We ran PBE on a neutral vacancy on the zinc sublattice (site 1 of 3) in BeCd₄Te₈Zn₃ (Pm) (32-atom cell) and found that its calculated widest gap near the Fermi level is 1.434 eV and its calculated gap between filled and empty levels is 0.000 eV.
We ran LDA on a neutral selenium interstitial in ordered ZnSe₀.₅Te₀.₅ (P3m1) (36-atom cell) and found that its calculated widest gap near the Fermi level is 0.435 eV and its calculated gap between filled and empty levels is 0.435 eV. In the lab, undoped ZnSe0.5Te0.5 (alloy, F-43m) shows a band gap of 2.3 eV.
We ran RPBE on rosiaite-type O₆Sb₂Sr and found that its calculated widest gap near the Fermi level is 3.104 eV and its calculated gap between filled and empty levels is 3.104 eV. Experiment gives O6Sb2Sr (P-31m) a band gap of 5.0 eV (powder, optical).
When ISbSe (Pnma) is calculated with HSE06@PBE, the calculated widest gap near the Fermi level is 1.956 eV and the calculated gap between filled and empty levels is 1.956 eV. In experiments on ISbSe (Pnma), the band gap is 1.61 eV (SbSI type).
We ran PBE0@PBE on Al2SeS (R3m) and found that its calculated widest gap near the Fermi level is 2.628 eV and its calculated gap between filled and empty levels is 2.628 eV.
We ran PBEsol on H substituting for O (next to 1 Ti) in tetragonal PbTiO3 (P4mm) (8.33% H) (remark: doubtful: the moment doesn't fit the electron count, so bands are partly filled on this k-mesh) and found that its calculated widest gap near the Fermi level is 1.897 eV and its calculated gap between filled and empty levels is 0.000 eV.
When a substitutional barium impurity at the strontium site in Be₃O₄Sr (P-62c) (1 in 6) is calculated with HSE06@PBE, the calculated widest gap near the Fermi level is 5.675 eV and the calculated gap between filled and empty levels is 5.675 eV.
We ran PBEsol+D3(BJ) on 6H-CSi (P6₃mc) and found that its calculated widest gap near the Fermi level is 1.910 eV and its calculated gap between filled and empty levels is 1.910 eV. Experimentally, it has a band gap of 2.9 eV (6H, 298 K).
When cubic AlN (F-43m) is calculated with PBE+D3, the calculated widest gap near the Fermi level is 3.314 eV and the calculated gap between filled and empty levels is 3.314 eV. When AlN (F-43m) is measured, the band gap is 5.34 eV (zinc blende, indirect).
When a neutral vacancy on the oxygen sublattice (site 3 of 4) in BaO₆PbZr₂ (Amm2) (30-atom cell) is calculated with HSE06@PBE (remark: doubtful), the calculated widest gap near the Fermi level is 2.587 eV.
When a neutral vacancy on the sulfur sublattice (site 3 of 6) in ordered Hg₀.₁₂₅Zn₀.₈₇₅S₀.₇₅Te₀.₂₅ (P3m1) (48-atom cell) is calculated with HSEsol, the calculated widest gap near the Fermi level is 0.493 eV and the calculated gap between filled and empty levels is 0.493 eV.
We ran r²SCAN on Bi substituting for Te in Au3TaS2Te2 (Cmm2) (under -0.8% of biaxial strain in the (010) plane (on the ordered crystal's own axes), 12.5% Bi) and found that its calculated widest gap near the Fermi level is 0.897 eV and its calculated gap between filled and empty levels is 0.000 eV.